According to PET-OMAD-S (machine-learned potential), Ge1 O8 Ti1 Zr2 (Cm, #8) ((100)-plane biaxial strain: +3%) has a cell volume per atom of 13.5 A^3/atom.
According to PET-OMAD-S (machine-learned potential), Ba1 Br1 I1 (F-43m, #216) (under an applied pressure of 4 GPa) has a cell volume per atom of 36.5 A^3/atom.
At the PBE+D3(BJ) level, Mo1 Nb1 Se2 Te2 (P-6m2, #187) shows a cell volume per atom of 22.3 A^3/atom.
According to MS2, rock salt scandium(III) nitride has a cell volume per atom of 11.4 A^3/atom. Measurements on it find a volume of 10.94 Å³/atom (diffraction).